Simulation summary

When LiCoCuSi [F-43m] is calculated with r²SCAN, the average volume per atom is 11.0 Å3/atom.
When demicheleite-(I) (BiSI) [Pnma] is calculated with DD-r²SCANH with spin-orbit coupling, the calculated band gap is 1.74 eV. Experimentally, it has a band gap of 1.59 eV.
We ran an independent-particle absorption spectrum (r²SCAN, shifted to HSE06's gap) on KAlTiO4 [P-3] (gap: HSE06, wavelength: 589, thickness: 500) and found that its calculated absorption onset relative to the band gap is 0.13 eV, its index of refraction at 589 nm is 1.71 and its Δn(589 nm) is 0.012.
We ran GGA-PBE on YCo2 [P63/mmc] and found that its average volume per atom is 15.5 Å3/atom. In experiments on YCo2 (Fd-3m), the volume is 15.65 Å³/atom (diffraction).
When Nd4Fe3O12 [R-3] is calculated with r²SCAN+U, the ρ_calc is 7.09 g/cm³, the E_hull (compound itself excluded from the hull) is 67 meV per atom and the density of states at the Fermi energy is 0.21 per eV per atom.
When MgAl2SiAs4 [Cmc21] is calculated with r²SCAN, the net magnetic moment μ is 0.00 μ_B/atom.
We ran GGA-PBE on Nb4Ir7Si6 [Im-3m] (non-spin-polarized) and found that its ρ_calc is 12.27 g/cm³, its crystal binding energy relative to isolated atoms is 6.84 eV per atom and its density of states at the Fermi energy is 1.53 per eV per atom.
We ran GGA-PBEsol on Ba3La2Cu4O10 [I4mm] and found that its ρ_calc is 6.65 g/cm³ and its density of states at the Fermi energy is 0.38 per eV per atom.
When PbO [R3m] is calculated with r²SCAN+rVV10, the average volume per atom is 18.3 Å3/atom. In experiments on PbO (P4/nmm), the volume is 19.64 Å³/atom (2 K, diffraction).
When NaAs [P21/c] is calculated with r²SCAN, the ρ_calc is 3.47 g/cm³, the E_hull (compound itself excluded from the hull) is -27 meV per atom and the crystal binding energy relative to isolated atoms is 2.49 eV per atom.
We ran r²SCAN on Mg2MnH7 [Pmn21] and found that its ΔHf is -0.22 eV per atom.
We ran r²SCAN+rVV10 on NaAgHg2F6 [R3] and found that its ρ_calc is 7.59 g/cm³, its E_hull (compound itself excluded from the hull) is 38 meV per atom and its crystal binding energy relative to isolated atoms is 2.89 eV per atom.